DFT results

crystal & space group & case & experiment & method & remark & result \\
\hline
Nb6AlSn & Pm-3 & - & - & LAK & - & electronic density of states near the Fermi level (within about 0.4 eV) 1.162 states/eV per atom \\
CoAg & R-3m & Mn on the Co site, 1 out of 16 & - & DFT (PBEsol) & - & a-axis lattice constant 2.676 Å; cell parameter along the c axis 13.36 Å; avg. dopant–NN distance (12 neighbors) 2.736 Å; relative change in mean atomic volume 0.667 % \\
WRh & P4/mmm & (110) facet, slab thickness = 11.6 Å & - & MS-PBEl & doubtful: it includes the strain energy of another functional's geometry & specific surface energy 3.39 J m⁻² \\
Ti2BN & Cmcm & (100) facet, slab thickness = 7.8 Å & - & HSE12s & - & E_vac − EF 3.69 eV \\
AgAuO3 & Cc & - & - & HSE06 hybrid DFT & - & ΔE_mix vs. Fdd2 Ag2O3 and Fdd2 Au2O3 -13.32 meV atom⁻¹ \\
Au2AgZn & R-3m & (11-20) facet, slab thickness = 4.3 Å & - & DFT-LDA & - & E_vac − EF 4.52 eV \\
ZrNi2Sn & P6_3/mmc & - & ZrNi2Sn (Fm-3m): volume = 15.38 Å³/atom (diffraction) & DFT (PBEsol) & - & mean atomic volume 15.6 Å³ per atom \\
zinc-blende cadmium selenide & F-43m & Sn on the Cd site, 1 out of 16 & - & r2SCAN meta-GGA & - & ΔE_sub 1.51 eV \\